infinite-layer SrFeO2: calculated and measured properties

Volume. Calculations give 13.82 Å³/atom with DFT-HSE06, 14.47 Å³/atom with MACE-MPA-0 (machine-learned potential), 13.5 Å³/atom with DFT-PBE, 13.87 Å³/atom with r2SCAN+U, 14.43 Å³/atom with SevenNet-l3i5 (machine-learned potential), 13.56 Å³/atom with r2SCAN+rVV10, 13.73 Å³/atom with DFT-r2SCAN and 13.7 Å³/atom with r2SCAN+U+rVV10. Experiment gives 13.84 Å³/atom (diffraction).

Lattice constant a. Calculations give 3.911 Å with DFT-PBE. In the lab it is 3.991 Å (diffraction) and 3.991 Å (295 K, synchrotron powder X-ray diffraction).

Lattice constant c. Calculations give 3.539 Å with DFT-PBE. Experiment gives 3.475 Å (295 K, synchrotron powder X-ray diffraction) and 3.475 Å (diffraction).

Néel temperature. Calculations give 431 K with r2SCAN linear response, Monte Carlo, 430 K with DFT-r2SCAN and 347 K with r2SCAN+U fit to orders, Monte Carlo. Measurements give 473 K (by neutron diffraction and Mössbauer spectroscopy, on a powder).